Relaxed structures from a DFT study of Cu on Ti's site in TiO2 (I41/amd)

They can include metastable forms and reference structures, such as a clean host or a free molecule. Learned potentials proposed many of the starting structures, and made any amorphous part.

A periodic cell (CuO48Ti23, charge +2, net moment 1 μB), relaxed in DD-RSH-CAM with forces of up to 0.15 eV/Å left:
72
Lattice="0 0 9.58 -7.5551 7.5551 0 -9.4438 -1.8888 4.79" pbc="T T T"
Ti -3.77 2.839 1.221
Ti -7.538 6.268 1.285
O -9.386 6.678 1.601
O -5.68 2.79 1.659
O -7.605 2.787 3.186
O -3.874 2.808 3.245
O -7.541 6.581 3.187
O -11.316 6.663 3.158
Ti -5.625 -0.965 3.604
Ti -5.752 2.809 3.621
Ti -9.483 3.101 3.573
Ti -9.435 6.735 3.573
O -9.444 4.841 3.918
O -1.87 1.004 4.012
O -13.188 4.715 4.031
O -5.709 4.69 4.029
O -5.738 0.914 4.054
O -9.435 0.15 4.736
O -9.451 2.967 5.416
O -9.501 6.63 5.52
O -5.687 -0.958 5.569
O -13.267 2.83 5.578
O -5.699 2.815 5.584
Ti -5.704 0.923 5.991
Ti -1.987 0.962 5.969
Ti -13.22 4.714 5.992
Ti -5.639 4.683 5.999
Ti -9.473 4.773 5.995
O -3.799 0.937 6.414
Cu -9.459 1.328 6.431
O -15.139 4.733 6.406
O -11.338 4.736 6.424
O -7.556 4.75 6.453
O -11.388 1.032 6.583
O -7.527 0.963 6.577
O -1.858 0.872 7.907
O -9.443 4.699 7.944
O -5.577 0.919 8.029
O -13.223 4.685 7.956
O -5.681 4.676 7.99
Ti -7.549 4.588 8.348
O -9.449 0.947 8.37
Ti -7.347 0.879 8.428
Ti -3.705 0.946 8.422
Ti -15.09 4.673 8.387
Ti -11.337 4.733 8.399
Ti -11.552 0.998 8.452
O -7.52 -0.978 8.799
O -11.329 2.834 8.842
O -7.578 2.771 8.823
O -3.705 2.83 8.841
O -11.298 6.6 8.818
O -7.548 6.585 8.96
O -15.043 4.676 10.337
O -11.426 0.947 10.439
O -7.481 0.87 10.425
O -3.733 0.946 10.355
O -7.56 4.584 10.412
O -11.304 4.726 10.365
Ti -7.447 -1.031 10.745
Ti -7.563 2.661 10.838
Ti -11.327 2.821 10.809
Ti -11.295 6.597 10.77
O -9.424 -1.111 11.072
O -5.621 -0.977 11.2
O -13.237 2.832 11.238
O -9.458 2.798 11.19
O -7.54 -1.053 12.7
O -11.333 2.856 12.767
Ti -9.402 -1.244 12.868
O -9.453 0.82 13.223
Ti -13.224 2.826 13.196

A periodic cell (CuO48Ti23, charge +2, atomic moments summing to 0.9 μB), relaxed in r2SCAN with forces of up to 0.14 eV/Å left:
72
Lattice="0 0 9.58 -7.5551 7.5551 0 -9.4438 -1.8888 4.79" pbc="T T T"
Ti -3.758 2.849 1.183
Ti -7.531 6.656 1.186
O -5.667 2.921 1.619
O -9.418 6.677 1.581
O -3.874 2.802 3.242
O -7.602 2.852 3.175
O -11.295 6.626 3.179
O -7.528 6.638 3.161
Ti -9.513 2.893 3.521
Ti -5.626 -0.966 3.583
Ti -5.78 2.832 3.576
Ti -9.42 6.628 3.572
O -9.546 0.946 3.755
O -5.636 0.934 3.951
O -1.801 0.963 3.968
O -13.2 4.725 4.004
O -9.425 4.74 3.975
O -5.678 4.703 4.013
O -9.377 -0.863 5.455
O -9.445 2.772 5.452
O -5.74 -0.911 5.589
Cu -9.529 0.955 5.563
O -13.219 2.835 5.564
O -5.841 2.768 5.594
O -9.396 6.601 5.561
Ti -5.387 0.934 5.88
Ti -1.743 0.963 5.917
Ti -13.219 4.715 5.975
Ti -9.448 4.727 5.955
Ti -5.682 4.663 5.991
O -3.673 0.966 6.296
O -15.105 4.739 6.387
O -7.574 4.712 6.4
O -11.327 4.757 6.364
O -11.385 0.939 6.514
O -8.686 0.9 7.236
O -5.636 0.952 7.82
O -1.863 0.867 7.918
O -13.218 4.691 7.961
O -9.445 4.665 7.953
O -5.674 4.706 7.973
Ti -3.669 0.939 8.389
Ti -11.555 0.957 8.362
O -9.358 1.009 8.368
Ti -15.093 4.688 8.379
Ti -11.327 4.72 8.358
Ti -7.572 4.721 8.363
Ti -7.239 0.935 8.711
O -7.478 -0.942 8.828
O -11.35 2.824 8.754
O -7.503 2.824 8.833
O -3.723 2.829 8.773
O -11.333 6.615 8.756
O -7.548 6.599 8.769
O -3.818 0.944 10.323
O -11.3 4.722 10.336
O -11.321 0.946 10.374
O -15.123 4.679 10.379
O -7.586 4.775 10.386
O -7.335 0.941 10.523
Ti -11.352 2.824 10.737
Ti -7.466 -1.057 10.814
Ti -7.554 2.935 10.807
Ti -11.287 6.592 10.753
O -9.37 -0.9 11.128
O -9.449 2.808 11.114
O -5.61 -1.026 11.188
O -13.251 2.771 11.15
O -11.367 2.917 12.708
O -7.518 -0.993 12.761
Ti -9.398 -0.998 13.118
Ti -13.237 2.833 13.155
